{"compound": "2H-SiC", "space_group": "P63mc", "system": "+0.5% biaxial strain in the (0001) plane", "method": "LDA", "E_strain [meV atom⁻¹]": 0.982, "mean in-plane stress σ∥ (positive = tensile) [GPa]": 3.066}
{"compound": "Mg3Y2Bi4 intermetallic", "space_group": "P-43m", "method": "MACE-MPA-0 (machine-learned potential)", "bulk modulus B [GPa]": 41}
{"compound": "VMo2CrN4 (vanadium molybdenum chromium nitride)", "space_group": "P-6m2", "method": "LDA", "density of states within about 0.2 eV of the Fermi energy [states/eV per atom]": 0.448}
{"compound": "Cu3SSe2", "space_group": "Cmcm", "method": "PBE", "unit-cell edge length a [Å]": 3.859, "b lattice parameter [Å]": 6.923, "cell length c [Å]": 17.09, "density [g/cm^3]": 5.538, "average nearest-neighbour interatomic distance [Å]": 2.327}
{"compound": "GeSb2Se2Te2", "system": "sheet, +2% uniaxial strain in its plane, at right angles to a shortest lattice vector, other dimensions held", "method": "HSE06@PBE", "remark": "doubtful", "E_vac − E_VBM [eV]": 4.75}
{"compound": "Mg6Zn2BN", "space_group": "P4/mmm", "method": "MACE-MPA-0 (machine-learned potential)", "E_form [eV per atom]": -0.04}
{"compound": "alpha-Sn", "space_group": "Fd-3m", "system": "+1% biaxial strain in the (111) plane", "experimental value": "unstrained Sn (Fd-3m): volume 34.19 Å³/atom (diffraction)", "method": "LDA", "cell volume per atom [Å³ per atom]": 34.4}
{"compound": "GeNiSi", "space_group": "F-43m", "method": "MACE-MPA-0 (machine-learned potential)", "softest optical mode frequency at q = 0 (negative if unstable) [1/cm]": 198.1}